revTPSS run on 1T-PtS2 (remark: it relaxed far from the starting structure) finished: volume = 25.2 Å³/atom; vs expt.: volume 18.26 Å³/atom (diffraction)
HSE06+D3 run on pyrochlore O7Ti2Y2 (No. 227) finished: volume = 11.3 Å³/atom; vs expt.: volume 11.70 Å³/atom (293 K, diffraction)